hexagonal close-packed Sr
functional: AM05
density of states within about 0.2 eV of the Fermi level: 1.351 states/eV per atom
mean Fermi velocity: 2.554 10⁵ m/s

zinc-blende CdTe (F-43m)
functional: GW (G0W0@PBE)
theoretical band gap: 1.43 eV
expt.: band gap 1.44 eV

cubic antiperovskite Ca3NSb, -0.8% uniaxial strain along [001]
functional: RPBE
hole mass (harmonic mean over directions): 0.176 m_e
energy relative to the unstrained cell: 0.507 meV/atom
uniaxial stress, positive in tension: -0.875 GPa

zinc-blende LiI (F-43m)
functional: PET-OMAD-S (machine-learned potential)
volume: 31.7 Å³/atom
expt.: LiI (Fm-3m): volume 27.00 Å³/atom (diffraction)